Simulation summary

triclinic C₂F₆O₃ [P1̄], under 4.5 GPa pressure
functional: r2SCAN+rVV10
calculated minimum direct band gap: 5.570 eV

monoclinic AuAsO₂ [P2₁/m], (001) biaxial strain, ε = +0.8%
functional: DD-RSH-CAM
calculated minimum direct band gap: 3.273 eV

tetragonal SnSi₁₁ [P4̄m2]
functional: HSEsol
calculated minimum direct band gap: 0.819 eV

trigonal Hf₂GeN₄ [P3̄m1]
functional: evGW0@r2SCAN
calculated minimum direct band gap: 1.416 eV

2H-molybdenum ditelluride
functional: HISS+SOC
calculated minimum direct band gap: 1.247 eV
expt.: smallest direct gap 1.03 eV (room-temperature photoluminescence)

orthorhombic AlB₃P₂As₂ [Cmm2], fixed AlB₃P₂Sb₂ cell
functional: r2SCAN-L
calculated minimum direct band gap: 0.897 eV

KLiSe [P4/nmm], at 4.5 GPa
functional: PBEsol+D3(BJ)
calculated minimum direct band gap: 3.360 eV

Rb2TiCl4Br2 [I4/mmm], +2.4% biaxial strain in the (001) plane, other dimensions held
functional: SCAN0
calculated minimum direct band gap: 4.099 eV

rhombohedral SrPbSn₂O₆ [R3], +1.6% uniaxial deformation along [0001], cell otherwise fixed
functional: PBEsol
calculated minimum direct band gap: 2.670 eV

LuSc3O6 [R3]
functional: HSE06
calculated minimum direct band gap: 6.292 eV

trigonal ZrSSe [P3m1], under 1.5 GPa pressure
functional: PBE0
calculated minimum direct band gap: 2.638 eV

chalcopyrite AgGaSe2 [I-42d]
functional: WC
calculated minimum direct band gap: 0.164 eV
expt.: band gap 1.8 eV (chalcopyrite, 298 K, direct)

rhombohedral ZrS₂ (zirconium disulfide) [R3̄m], +3% biaxial (0001) strain at constant perpendicular cell length
functional: evGW0@r2SCAN
calculated minimum direct band gap: 2.710 eV

trigonal YLiSe₂ [P3̄m1]
functional: r2SCANh
calculated minimum direct band gap: 3.137 eV

ScNbO4 [I41/a], on the lattice of YNbO4
functional: HSE06
calculated minimum direct band gap: 5.068 eV
expt.: unstrained ScNbO4 (monoclinic wolframite-type, P2/c): band gap 4.8 eV (powder, UV-vis diffuse reflectance)

tetragonal WO3 [P4/ncc], -1.5% uniaxial strain along [110]
functional: AM05
calculated minimum direct band gap: 1.047 eV
expt.: unstrained WO3 (P21/c): smallest direct gap 3.5 eV (direct optical gap, photoelectrochemical)